{"formula": "GePdRuSi", "sg": "Pmn21, no. 31", "xc": "PET-OMat-S (machine-learned potential)", "compression modulus [GPa]": 168}
{"formula": "NaHF2", "sg": "R-3m", "xc": "PBE+D4", "enthalpy of formation [eV/atom]": -2.3, "expt.": "formation enthalpy = -920.5 kJ/mol (298.15 K, evaluated thermochemical table)"}
{"formula": "potassium tetrafluoroaluminate (KAlF4)", "sg": "I-4m2, no. 119", "case": "+1.5% shear strain between [100] and [001]", "xc": "DFT (PBE)", "remark": "without LO-TO splitting", "highest-frequency Γ mode without LO–TO splitting [cm^-1]": 760}
{"formula": "Ba2SrZr2SnO9", "sg": "P3m1", "case": "+2% biaxial strain in the (0001) plane", "xc": "MACE-MPA-0 (machine-learned potential)", "total energy per atom referenced to zero strain [meV atom⁻¹]": 9.829, "half-trace of the in-plane stress tensor (compression negative) [GPa]": 5.171}
{"formula": "germanium diselenide (GeSe2)", "case": "freestanding sheet", "xc": "DFT (PBEsol)", "remark": "without LO-TO splitting", "highest-frequency Γ mode without LO–TO splitting [cm^-1]": 281}
{"formula": "Sn2NF4I", "sg": "Pmmm", "xc": "DFT (PBEsol)", "density of states N(E) averaged over approximately EF ± 0.2 eV [states/eV per atom]": 0.638}
{"formula": "ordered Sc0.125Al0.875N", "sg": "Cm, no. 8", "xc": "DFT (PBEsol)", "⟨d⟩ from the Sc site to its 4 NNs [Å]": 2.048}
{"formula": "La3AlC", "sg": "Pm-3m", "case": "-1.5% biaxial strain in the (001) plane", "xc": "PET-MAD-S 1.6 (machine-learned potential)", "volume per atom [A^3/atom]": 27}